Computed values

Formula	Symmetry	System	Theory	Remark	Result	measured
bismuth sulfide bromide	P63mc	-	r2SCAN+rVV10	-	V/N 29.8 Å³/atom	BiSBr (Pnma): volume 26.00 Å³/atom (diffraction)
titania	Pnma	-	HSE06+BSE	-	n at 589 nm including e–h interaction 2.722	TiO2 (anatase, I41/amd): refractive index 2.52 (powder, pigment)
NiAs-type niobium(II) sulfide	P63/mmc	-	PBEsol+DMFT	-	maximum long-time d-shell magnetic moment in the paramagnetic phase 0.111 μB; max. instantaneous d moment 1.693 μB; QP mass enhancement 1.124	-
Ca3NF3	P21/m	-	r2SCAN meta-GGA	-	lowest optical-branch frequency at the BZ center (negative for an imaginary mode) 82.72 cm-1	-
Au7Cu	Fm-3m	-	rev-vdW-DF2	-	formation energy 0.00 eV per atom	-
Li4S4Zr	I-42m	-	PET-OMAD-S+D3(BJ) (machine-learned potential)	without LO-TO splitting	highest phonon wavenumber at q = 0 (without LO–TO splitting) 474 cm-1	-
La3Y3Hg3Mg2Al	Imm2	-	rVV10	-	electronic density of states near the Fermi level (within about 0.4 eV) 0.962 states/eV per atom	-
AlGa2O7Sb	Cm	-	optB88-vdW	-	directional harmonic mean hole mass ⟨1/mh*⟩⁻¹ 3.422 m0	-
Ti3NiRh2	P4/mmm	-	PET-OMat-S (machine-learned potential)	-	lowest optical-branch frequency at the BZ center (negative for an imaginary mode) 69.51 cm-1	-
Ta2TiW3	Amm2	-	PET-MAD-S 1.6 (machine-learned potential)	-	formation energy -0.07 eV per atom	-
AsCl5Fr2O	I4mm	-	r2SCAN meta-GGA	doubtful: two programs disagree under PBEsol	me* 0.86 m0	-
Cd3MgS3Te	R3m	-	evGW0@r2SCAN	-	calculated direct band gap 2.223 eV	-
Cs2Pd2PtSe4	Fmmm	(010) in-plane biaxial strain of +1.5%	r2SCAN meta-GGA	-	total (electronic + ionic) dielectric constant 9.5	-
CsNaMoCl6	P312	+2.4% biaxial strain in the (0001) plane	MACE-MPA-0 (machine-learned potential)	-	E_strained − E_unstrained 1.881 meV atom⁻¹; average in-plane stress (σxx + σyy)/2 (tensile > 0) 0.360 GPa	-
LaNiZr2	P4/mmm	-	r2SCAN+rVV10	-	V/N 21.6 Å³/atom	-
NbSSe3W	P3m1	(0001) in-plane biaxial strain of +1.6%	rVV10	without LO-TO splitting	highest phonon wavenumber at q = 0 (without LO–TO splitting) 350 cm-1	-
C3Ge2Si5	I-4m2	(001) in-plane biaxial strain of +0.8%	AM05	-	electronic density of states near the Fermi level (within about 0.2 eV) 0.146 states/eV per atom	-
TiPtZn	P4mm	-	HISS	-	electronic density of states near the Fermi level (within about 0.2 eV) 0.545 states/eV per atom	-
CaS4Sb2	R-3m	-	HSE06+D3(BJ)	-	formation energy -0.90 eV per atom	-
In6P5As	Pmm2	-	GFN1-xTB (tight binding)	-	Debye temperature from elastic wave velocities 241.9 K	-
GaH12NSn3	R3m	-	HSE06+D3	doubtful: two programs disagree under rVV10	lowest optical-branch frequency at the BZ center (negative for an imaginary mode) -77.57 cm-1	-
LiRbTe2Zn	P3m1	-	mBJ+SOC	-	me* 0.24 m0	-
PSe2Y3	P-3m1	lattice fixed to that of Y3PS2	DFT-LDA	-	electronic density of states near the Fermi level (within about 0.2 eV) 0.386 states/eV per atom	-
Mg3O4Zn	I-42m	-	r2SCAN meta-GGA	-	isotropic average of the lattice thermal conductivity tensor at 300 K 36.07 W/(m·K); lattice contribution to the thermal conductivity normal to the c axis at 300 K 37.13 W/(m·K); lattice thermal conductivity κL along c at 300 K 33.97 W/(m·K); average lattice thermal conductivity of the isotopically pure crystal at 300 K 38.75 W/(m·K)	-
HgMg2Te4Zn	Pmm2	lattice fixed to that of Cd2HgZnTe4	r2SCAN meta-GGA	-	lowest optical-branch frequency at the BZ center (negative for an imaginary mode) 27.23 cm-1	-
Al4AsPSb2	P3m1	-	DFT (PBEsol)	-	single-crystal elastic constant C13 33.01 GPa; single-crystal elastic constant C33 131.9 GPa; single-crystal elastic constant C44 25.96 GPa; ν_VRH 0.279; Vickers hardness HV from an empirical formula 4.948 GPa; polycrystalline longitudinal elastic wave velocity vl 5.332 km/s	-
Cd3Mg2S5	R-3m	(10-10) in-plane biaxial strain of -1%	HSE06 hybrid DFT	-	calculated band gap Eg 2.04 eV	-
AuCuIn4	P4/mmm	-	r2SCAN meta-GGA	-	V/N 22.3 Å³/atom	-
S2Se4TiZr2	C2/m	-	rVV10	-	bulk elastic modulus 37 GPa	-
MoRe8	I4/mmm	-	r2SCAN meta-GGA	-	V/N 14.9 Å³/atom	-
δ-WN	P-6m2	-	TPSS	-	V/N 10.4 Å³/atom	volume 10.23 Å³/atom (diffraction)
SrNb2Si2C	P4/mmm	-	DFT (PBEsol)	without LO-TO splitting	highest phonon wavenumber at q = 0 (without LO–TO splitting) 619 cm-1	-